MACE-MPA-0 (machine-learned potential) gives Nb4AlC2As [P-6m2, No. 187] (remark: without LO-TO splitting) a highest-frequency Γ mode without LO–TO splitting of 510 1/cm.

HSE06 gives In2Al [I4/mcm, No. 140] (remark: without LO-TO splitting) a highest-frequency Γ mode without LO–TO splitting of 310 1/cm.

HSE06 gives In2Ti2O7 [C2/m, No. 12] (remark: without LO-TO splitting) a highest-frequency Γ mode without LO–TO splitting of 893 1/cm.

r2SCAN+D3(BJ) gives 3R-tantalum carbosulfide (remark: without LO-TO splitting) a highest-frequency Γ mode without LO–TO splitting of 603 1/cm.

r²SCAN gives CdB2SiO6 [R-3] (on the lattice of CdB2GeO6) (remark: without LO-TO splitting) a highest-frequency Γ mode without LO–TO splitting of 1207 1/cm.

Hartree-Fock predicts that AgLiCdSiS4 [I-4, No. 82] (remark: without LO-TO splitting) has a highest-frequency Γ mode without LO–TO splitting of 539 1/cm.

When unstrained La2CuO4 (Cmce) is measured, the highest zone-centre phonon is 684 cm⁻¹ (10 K, infrared reflectance with Kramers-Kronig analysis). HSE06 gives T′-phase lanthanum cuprate (ε_biax = -1.5% in the (100) plane) (remark: without LO-TO splitting) a highest-frequency Γ mode without LO–TO splitting of 512 1/cm.

GGA-PBEsol predicts that BaLaNiO4 [I4mm, No. 107] (remark: without LO-TO splitting) has a highest-frequency Γ mode without LO–TO splitting of 530 1/cm.

optPBE-vdW gives Ba2HFCl2 [P-4m2, No. 115] (remark: without LO-TO splitting) a highest-frequency Γ mode without LO–TO splitting of 827 1/cm.

r²SCAN predicts that A15 trivanadium silicide (-1% uniaxial deformation along [110]) (remark: without LO-TO splitting) has a highest-frequency Γ mode without LO–TO splitting of 361 1/cm.

PET-OMat-S (machine-learned potential) gives PbGe3Si2N8 [R3m] (remark: without LO-TO splitting) a highest-frequency Γ mode without LO–TO splitting of 901 1/cm.

r2SCAN+rVV10 predicts that 1T-germanium diiodide (remark: without LO-TO splitting) has a highest-frequency Γ mode without LO–TO splitting of 175 1/cm.